Calculated properties

Within HSE, Sn2RbIF4 (C2/m, No. 12) is found to have a volume of 25.0 Å³ per atom.

Th2SrGeSe3 (Cc, No. 9) was studied in HSE, where its calculated least direct gap equals 0.77 eV.

SbSe2Br7 (P21/m, No. 11) was studied in HSE, where its calculated least direct gap equals 1.11 eV.

Within r²SCAN, PbHfO3 (R3c) is found to have a density of 10.11 g/cm³, an energy above competing phases of 18 meV/atom and a cohesive energy of 6.30 eV/atom.

Within r²SCAN, Mn3GeN (I4/mcm, No. 140) is found to have a volume of 12.5 Å³ per atom.

Cr6Cs4S7 (P-6m2, No. 187) was studied in r²SCAN+rVV10, where its energy of formation equals -0.96 eV per atom.

Cs2ZnFeC6N6 (Fm-3m, No. 225) was studied in r²SCAN+rVV10, where its net moment equals 0.00 μB per atom.

Within HSE, ordered Cs0.5K0.5Au (Fm-3m, No. 225) is found to have a calculated band gap of 0.37 eV.

Within GGA-PBE, V2P (Pnma, No. 62) is found to have a density of 5.78 g/cm³, an energy above competing phases of -1 meV/atom, a cohesive energy of 5.55 eV/atom and a states at Fermi level of 0.76 per eV per atom.

Within r²SCAN, CaCr2O4 (P21/m) is found to have a calculated least direct gap of 2.72 eV.

AgMgBa (Pnma, No. 62) was studied in GGA-PBE, where its shear modulus equals 9 GPa and its Young's modulus equals 25 GPa.

Within GGA-PBE, MoVRb2F6 (Fm-3m, No. 225) is found to have a net moment of 0.10 μB per atom.

Within r²SCAN+rVV10, AcZn2GeSi (P4/nmm) is found to have a density of 7.56 g/cm³, an energy above competing phases of 34 meV/atom, a cohesive energy of 3.67 eV/atom and a states at Fermi level of 0.36 per eV per atom.

Within r²SCAN, ThNa2TeO6 (P42, No. 77) is found to have an energy of formation of -2.28 eV per atom.

Li2PdO2 (Immm) was studied in r²SCANh, where its calculated least direct gap equals 3.23 eV, its density equals 4.95 g/cm³ and its energy above competing phases equals -71 meV/atom. When Li2PdO2 (Immm) is measured, the density is 4.85 g/cm³ (Li2CuO2 type, single crystal, X-ray density, single-crystal X-ray diffraction).

NiZnF6 (R-3, No. 148) (element: Li) was studied in r²SCAN+U, where its mean binding energy of Li in the voids equals 5.78 eV per atom, its mean voltage on filling with Li equals 5.78 V, its swelling on filling with Li equals 18.1 %, its Li atoms taken up per formula unit equals 2 and its energy above rivals once filled with Li equals 21 meV per atom.

Within r²SCAN, MgH2 (P63/mmc) is found to have a net moment of 0.00 μB per atom.

ScLiSiO4 (Pmn21, No. 31) was studied in r²SCAN, where its density equals 3.02 g/cm³, its energy above competing phases equals 236 meV/atom and its cohesive energy equals 6.08 eV/atom.

Within r²SCAN+rVV10, BeHoKF6 (P21/m, No. 11) is found to have a density of 4.78 g/cm³ and an energy above competing phases of -22 meV/atom.

Within r²SCAN+rVV10, HfMnF8 (C2/c, No. 15) is found to have a shear modulus of 47 GPa and a Young's modulus of 120 GPa.

Within GGA-PBEsol, GaCr3H (Pm-3m, No. 221) is found to have a largest atomic moment of 1.10 μB, a magnetisation of 0.15 T, a size of the spin polarisation at Fermi level of 24 % and a lead of parallel spins over the best other order of -35 meV per magnetic atom.

BiSeI (Pnma) was studied in HSEsol, where its calculated least direct gap equals 2.16 eV, its density equals 7.09 g/cm³ and its energy above competing phases equals -21 meV/atom. In the lab, it shows a density of 7.16 g/cm³ (298 K, X-ray). In the lab, BiSeI (Pnma) shows a smallest direct gap of 1.39 eV (film, room-temperature photoluminescence peak).

VYb2O4 (Pbca, No. 61) was studied in r²SCAN+U, where its volume equals 12.4 Å³ per atom.

Within GGA-PBE, H3B7O9 (R3, No. 146) is found to have a volume of 26.5 Å³ per atom.